DFT results

Compound; Space group; Theory; Result; observed
hexagonal barium iodide; -; r²SCAN+rVV10; mean atomic volume 41.4 Å^3/atom; BaI2 (Pnma): volume = 42.18 Å³/atom (diffraction)
Lu₃NaRb₂F₁₂; P2₁/m; r²SCAN; "density 4.89 g cm⁻³; formation energy with respect to competing phases 99 meV/atom; atomisation energy per atom 5.31 eV/atom"; -
potassium amide (KNH₂); P2₁/m; HSE; calculated smallest direct gap 3.70 eV; -
ScZrCd; I4mm; phonons alone in PBEsol, at 300 K; electron mean free path at 300 K 5.7 nm; -